* VCrP8 [C2, no. 5]: PET-OMat-S (machine-learned potential) Hill-averaged shear modulus G_H 75.05 GPa, polycrystalline Young's modulus (Hill) 183.7 GPa, Poisson's ratio (Hill) 0.223, polycrystalline longitudinal sound velocity 7.457 km/s, polycrystalline transverse sound velocity 4.450 km/s, θ_D from elastic constants 589.8 K
* SnY4S7 [P-3m1, no. 164], at 1.5 GPa: optPBE-vdW atomic volume 24.9 Å^3/atom
* UReB3 [P63/mmc, no. 194]: optB86b-vdW atomic volume 11.3 Å^3/atom [expt.: volume = 11.40 Å³/atom (diffraction)]
* MgZn5O6 [C222, no. 21], -0.8% biaxial strain in the (010) plane: DFT (r2SCAN) atomic volume 11.8 Å^3/atom
* TiWN [P4/nmm]: HSE03 C33 551.3 GPa, C44 130.9 GPa, Poisson's ratio (Hill) 0.286, polycrystalline longitudinal sound velocity 6.405 km/s, polycrystalline transverse sound velocity 3.505 km/s, θ_D from elastic constants 511.0 K
* AuSb [P21/m]: RPA@r2SCAN (remark: doubtful: it includes the strain energy of another functional's geometry) formation enthalpy 0.03 eV/atom
* ZrNbMo2Cr4C4 [I4mm, no. 107], at 7.5 GPa: HISS mean density of states in a window of roughly ±0.4 eV centred on E_F 0.413 states/eV per atom
* C8H10ClNO [P-1, no. 2]: GW (G₀W₀@r2SCAN) theoretical E_g (direct) 5.500 eV
* Bi3S4 [R-3m]: r2SCAN+rVV10+SOC mean density of states in a window of roughly ±0.2 eV centred on E_F 0.343 states/eV per atom
* KPb2F5 [I4/mmm, no. 139]: r2SCAN+rVV10 m_h* (harmonic average over directions) 1.444 mₑ, Hill-averaged shear modulus G_H 21.89 GPa, polycrystalline Young's modulus (Hill) 54.88 GPa, C11 108.4 GPa, C12 28.16 GPa
* CrCo2Sn [Fm-3m, no. 225]: DFT (r2SCAN) min. optical phonon freq. at Γ (imag. as negative) 211.9 cm^-1
* BaNiTe2O8 [R-3, no. 148], spins up-up-down: PBEsol0 total magnetic moment per atom 0.06 μB per atom